DFT results

compound & symmetry & system & experiment & theory & result \\
\hline
PtNiAl₂ & Pmn2₁, no. 31 & biaxial ε_∥ = -2%, (100) plane & - & PBEsol & cell length a 4.191 Å; unit cell dimension b 5.030 Å; c 5.042 Å; density 9.616 g cm⁻³; average nearest-neighbour interatomic distance 2.461 Å; smallest first-neighbour distance of platinum 2.490 Å \\
AlCl₃ & R3̄c, no. 167 & - & AlCl3 (hexagonal): density = 2.44 g/cm³ (298 K, fused) & PBE & cell length a 6.043 Å; c 16.09 Å; density 2.611 g cm⁻³; average nearest-neighbour interatomic distance 2.362 Å; minimum distance from Al to any other atom 2.362 Å \\
La₂Y₂Si₃ & P6̄m2, no. 187 & under 1.5 GPa & - & r2SCAN & cell length a 4.739 Å; c 11.09 Å; density 4.157 g cm⁻³; average nearest-neighbour interatomic distance 2.765 Å; smallest first-neighbour distance of yttrium 2.736 Å; maximum distance from Y to its first-shell neighbors 2.999 Å \\
ordered NbS₁.₅Se₀.₅ & P3m1, no. 156 & biaxial ε_∥ = -2%, (0001) plane & - & PBE+D3(BJ) & cell length a 3.264 Å; c 12.15 Å; density 5.345 g cm⁻³; average nearest-neighbour interatomic distance 2.471 Å; smallest first-neighbour distance of niobium 2.436 Å; maximum distance from Nb to its first-shell neighbors 2.584 Å \\
PtAu₃Bi₂Sn₂ & P3m1, no. 156 & under 1 GPa & - & PBE & cell length a 4.444 Å; c 11.35 Å; density 12.33 g cm⁻³; average nearest-neighbour interatomic distance 2.833 Å; smallest first-neighbour distance of bismuth 2.879 Å; maximum distance from Bi to its first-shell neighbors 3.004 Å \\
Cs₄V₂S₅ & Cm, no. 8 & - & - & PBEsol & cell length a 11.85 Å; unit cell dimension b 7.844 Å; c 9.439 Å; density 3.014 g cm⁻³; average nearest-neighbour interatomic distance 2.626 Å; ∠(a, c) of the conventional cell 94.17 ° \\
Ba₂Mn₂Sb₂O & P6₃/mmc, no. 194 & uniaxially strained by -1.5% along [0001] & unstrained Ba2Mn2Sb2O (P63/mmc): a = 4.703, c = 19.94 Å (295 K, powder X-ray diffraction) & PBE & cell length a 4.758 Å; c 19.81 Å; density 5.507 g cm⁻³; average nearest-neighbour interatomic distance 2.567 Å; smallest first-neighbour distance of oxygen 2.001 Å; maximum distance from O to its first-shell neighbors 2.001 Å \\
ordered Zr₀.₅Ti₀.₅O₂ & Pc, no. 7 & biaxial ε_∥ = -3.6%, (010) plane & unstrained Zr0.5Ti0.5O2 (orthorhombic, Pbcn): density = 5.15 g/cm³ (theoretical density from unit cell) & LDA & cell length a 4.735 Å; unit cell dimension b 5.118 Å; c 5.102 Å; density 5.490 g cm⁻³; average nearest-neighbour interatomic distance 1.913 Å; smallest first-neighbour distance of zirconium 2.035 Å \\
ZrWTe8 & P422 & - & - & PBEsol & cell length a 6.481 Å; c 6.874 Å; density 7.454 g cm⁻³; average nearest-neighbour interatomic distance 2.840 Å; smallest first-neighbour distance of tungsten 2.829 Å; maximum distance from W to its first-shell neighbors 2.829 Å \\
Pt3S4Se2 & P-3m1 & +3% biaxial strain in the (0001) plane & - & rVV10 & cell length a 3.796 Å; c 14.59 Å; density 7.947 g cm⁻³; average nearest-neighbour interatomic distance 2.501 Å; smallest first-neighbour distance of sulfur 2.479 Å; maximum distance from S to its first-shell neighbors 2.492 Å \\
LuNiF₆ & P4₂/mcm, no. 132 & - & - & PBE+U & cell length a 4.762 Å; c 8.261 Å \\
Al₂NP & P3m1, no. 156 & - & - & PBE & cell length a 3.487 Å; c 5.791 Å; density 2.694 g cm⁻³; average nearest-neighbour interatomic distance 2.037 Å; smallest first-neighbour distance of aluminum 1.909 Å; maximum distance from Al to its first-shell neighbors 2.072 Å \\
ordered In₄Ge₀.₅Si₀.₅O₈ & P1̄, no. 2 & under 2 GPa & - & PBEsol & cell length a 6.373 Å; unit cell dimension b 6.583 Å; c 8.309 Å; density 6.387 g cm⁻³; average nearest-neighbour interatomic distance 1.970 Å; smallest first-neighbour distance of oxygen 1.743 Å \\
β-ReCl₄ & - & uniaxially strained by -1% along [001] & ReCl4 (P2/c): a = 6.362, b = 6.273, c = 12.165 Å (X-ray diffraction, on the paper's own axes) & PBE+D3(BJ) & cell length a 6.105 Å; unit cell dimension b 6.564 Å; c 12.01 Å; density 4.557 g cm⁻³; average nearest-neighbour interatomic distance 2.338 Å; smallest first-neighbour distance of chlorine 2.275 Å \\
ordered Ga₀.₂₅In₀.₂₅Al₀.₅N & P4/mmm, no. 123 & under 2 GPa & - & PBEsol & cell length a 3.031 Å; c 8.506 Å; density 6.258 g cm⁻³; average nearest-neighbour interatomic distance 2.035 Å; smallest first-neighbour distance of nitrogen 1.996 Å; maximum distance from N to its first-shell neighbors 2.257 Å \\
PbSi4C2Ge3 & R3m & +2.4% biaxial strain in the (0001) plane & - & rev-vdW-DF2 & cell length a 3.387 Å; c 55.17 Å; density 5.104 g cm⁻³; average nearest-neighbour interatomic distance 2.182 Å; smallest first-neighbour distance of lead 2.548 Å; maximum distance from Pb to its first-shell neighbors 2.548 Å \\
LuSbAs & C2, no. 5 & - & - & PBEsol & cell length a 5.775 Å; unit cell dimension b 5.637 Å; c 16.97 Å; density 8.939 g cm⁻³; average nearest-neighbour interatomic distance 2.793 Å; ∠(a, c) of the conventional cell 90.08 ° \\
ordered CdIn₀.₅Ga₁.₅O₄ & R3̄m, no. 166 & biaxial ε_∥ = +1.2%, (0001) plane & - & PBEsol & cell length a 6.207 Å; c 15.41 Å; density 6.557 g cm⁻³; average nearest-neighbour interatomic distance 2.056 Å; smallest first-neighbour distance of cadmium 2.168 Å; maximum distance from Cd to its first-shell neighbors 2.181 Å \\
In₄GaAlN₆ & P3m1, no. 156 & uniaxially strained by +2% along [112̄0] & - & LDA & cell length a 3.371 Å; c 16.51 Å; density 6.457 g cm⁻³; average nearest-neighbour interatomic distance 2.017 Å; smallest first-neighbour distance of aluminum 1.859 Å; maximum distance from Al to its first-shell neighbors 2.034 Å \\
Ir₅CoAl₆ & Cmmm, no. 65 & uniaxially strained by -2% along [100] & - & PBE & cell length a 4.157 Å; unit cell dimension b 12.76 Å; c 6.025 Å; density 12.28 g cm⁻³; average nearest-neighbour interatomic distance 2.556 Å; smallest first-neighbour distance of cobalt 2.536 Å \\
GeSi₂O₆ & C2, no. 5 & biaxial ε_∥ = -1.5%, (001) plane & - & PBEsol & cell length a 8.530 Å; unit cell dimension b 4.849 Å; c 5.535 Å; density 3.261 g cm⁻³; average nearest-neighbour interatomic distance 1.638 Å; smallest first-neighbour distance of silicon 1.622 Å \\
WMoN2 & Pmc21 & +3% biaxial strain in the (100) plane & - & r2SCAN & cell length a 2.807 Å; unit cell dimension b 5.164 Å; c 5.828 Å; density 12.10 g cm⁻³; average nearest-neighbour interatomic distance 2.190 Å; smallest first-neighbour distance of molybdenum 2.220 Å \\
CaHf₂O₅ & Cmcm, no. 63 & - & - & r2SCAN & cell length a 3.944 Å; unit cell dimension b 10.69 Å; c 10.91 Å; density 6.886 g cm⁻³; average nearest-neighbour interatomic distance 2.046 Å; smallest first-neighbour distance of hafnium 1.968 Å \\
ordered CuIn₀.₅Al₀.₅O₂ & C2/m, no. 12 & biaxial ε_∥ = +1%, (001) plane & - & PBEsol & cell length a 11.61 Å; unit cell dimension b 3.084 Å; c 5.389 Å; density 5.806 g cm⁻³; average nearest-neighbour interatomic distance 1.893 Å; smallest first-neighbour distance of indium 2.153 Å \\
TiNbCl₆ & Fm3̄m, no. 225 & under 1 GPa & - & PBEsol & cell length a 9.470 Å; density 2.764 g cm⁻³; average nearest-neighbour interatomic distance 2.356 Å \\
K3CdFe2F9 & P4/mmm & - & - & PBE+U & cell length a 4.330 Å; c 12.68 Å \\
Ga₂S₂Se & P3̄m1, no. 164 & - & - & PBE+D3(BJ) & cell length a 3.689 Å; c 9.615 Å; density 4.139 g cm⁻³; maximum distance from Ga to its first-shell neighbors 2.363 Å \\
HfPtSe₄ & P2/m, no. 10 & biaxial ε_∥ = +0.5%, (100) plane & - & r2SCAN+D3(BJ) & cell length a 6.040 Å; unit cell dimension b 3.760 Å; c 6.225 Å; density 8.101 g cm⁻³; average nearest-neighbour interatomic distance 2.567 Å; smallest first-neighbour distance of hafnium 2.659 Å \\
GeHg₂SnO₅ & P3m1, no. 156 & under 1.5 GPa & - & r2SCAN+D3(BJ) & cell length a 3.046 Å; c 15.71 Å; density 8.847 g cm⁻³; average nearest-neighbour interatomic distance 2.144 Å; smallest first-neighbour distance of oxygen 1.971 Å; maximum distance from O to its first-shell neighbors 2.410 Å \\
MgCu2O4 & I41/a & at 3 GPa & - & PBE & cell length a 5.398 Å; c 9.371 Å; density 5.239 g cm⁻³; average nearest-neighbour interatomic distance 1.888 Å; smallest first-neighbour distance of magnesium 2.188 Å; maximum distance from Mg to its first-shell neighbors 2.337 Å \\
BaSrZrSnO₆ & I4̄, no. 82 & - & - & PBE & cell length a 5.863 Å; c 8.386 Å; density 6.116 g cm⁻³; average nearest-neighbour interatomic distance 2.222 Å \\
Cs₂NaYCl₆ & Fm3̄m, no. 225 & - & a = 10.74 Å (diffraction) & r2SCAN & cell length a 10.72 Å; density 3.179 g cm⁻³; average nearest-neighbour interatomic distance 2.871 Å; smallest first-neighbour distance of yttrium 2.626 Å; maximum distance from Y to its first-shell neighbors 2.626 Å \\